Crystal, Symmetry, Case, measured, Functional, V/N [Å³/atom]
orthorhombic ScCuOSe, #25, -, -, MACE-MPA-0 (machine-learned potential), 16
orthorhombic ordered Ta0.25Nb0.75As0.25P0.75, #25, +0.75% uniaxial strain along [100], -, GGA-PBEsol, 16
tetragonal Rh-Pt-Cu compound RhPtCu2, #123, -, -, GGA-PBEsol, 13
tetragonal barium zirconium tin oxide (Ba2ZrSnO6), #123, at 8 GPa, -, r²SCAN, 14
rhombohedral lead zinc sulfide (PbZnS2), #160, -, -, PET-MAD-S 1.6 (machine-learned potential), 26
KO, P-62m, -, KO (Cmce): volume = 19.10 Å³/atom (diffraction), GGA-PBEsol, 18
Sc, Im-3m, -, Sc (P63/mmc): volume = 25.00 Å³/atom (diffraction), rVV10, 24
orthorhombic TaVNbCN2, #38, -1.5% biaxial strain in the (010) plane, -, PET-OMat-S (machine-learned potential), 11
Au3Na5O4, I4/mmm, -, -, optB88-vdW, 16
orthorhombic ordered W0.5Mo0.5N, #25, -, -, DFT-LDA, 10
rhombohedral iridium nickel silicide (IrNiSi4), #166, at 2.5 GPa, -, GGA-PBEsol, 14
rhombohedral In5Ga2PAs6, #160, -, -, GGA-PBEsol, 26
Fe2CoNiB2, Pma2, -, -, PET-OMat-S (machine-learned potential), 9
Pt2SnSi, Pmn21, +1% biaxial strain in the (001) plane, -, GGA-PBEsol, 17
monoclinic PbGe3Se4, #6, -, -, DFT-LDA, 23
orthorhombic PVTe4, #65, at 0.5 GPa, -, SevenNet-l3i5 (machine-learned potential), 28